DFT results

Calculations on rock-salt PbS in Fm-3m (at 4 GPa) with PBE yield a G_VRH of 33.91 GPa, a VRH-averaged elastic modulus E of 87.53 GPa, an elastic constant C11 of 169.1 GPa, an elastic constant C12 of 19.95 GPa, an elastic constant C44 of 18.75 GPa and an isotropic Poisson ratio (VRH) of 0.290. Measurements on PbS (Fm-3m) at ambient pressure find a shear modulus of 27.9 GPa (isotropic average of measured elastic constants) and a C12 of 29.8 GPa (300 K). Measurements on PbS (cubic, Fm-3m) at ambient pressure find a Poisson's ratio of 0.27 (polycrystal, 293 K). Measurements on PbS (galena, Fm-3m) at ambient pressure find a Young's modulus of 71.5 GPa, a C11 of 124 GPa (298 K) and a C44 of 25 GPa (single crystal, 298 K).
Calculations on ilmenite-type ZnGeO3 in R-3, No. 148 (-0.5% equibiaxial strain in (10-10)) with rigid-ion Morse (force field) yield an energy relative to the unstrained structure of 0.553 meV per atom and a half-trace of the in-plane stress tensor (compression negative) of -1.826 GPa.
With HSE06@PBE, we obtain for SrMg2Bi2 in P-3m1 a calculated minimum vertical band gap of 1.178 eV.
With MACE-MPA-0 (machine-learned potential), we obtain for HfSn2GeO8 in Cmm2, No. 35 a minimum optical phonon frequency ω_min at the Γ point (imaginary modes negative) of 106.7 cm-1.
Calculations on Sr2HfRuO6 in I4/m with SevenNet-l3i5 (machine-learned potential) yield a minimum optical phonon frequency ω_min at the Γ point (imaginary modes negative) of -45.99 cm-1.
With PBE, we obtain for ZnIn2SiO6 in R-3, No. 148 a volume of 10.8 Å3/atom.
Calculations on MnFeNi2 in Pmmm (+2% biaxial strain in the (100) plane) with PBE yield a length of lattice vector a of 2.590 Å, a cell length b of 3.500 Å, a c of 5.361 Å, a mass density of 7.796 g/cm³, an average nearest-neighbor distance of 2.549 Å and a shortest bond length from Mn to its first coordination sphere of 2.572 Å.
With PW91, we obtain for InGa2AlO6 in R3, No. 146 (ε_biax = +1% in the (0001) plane, all other strains zero) a calculated E_gap of 2.09 eV.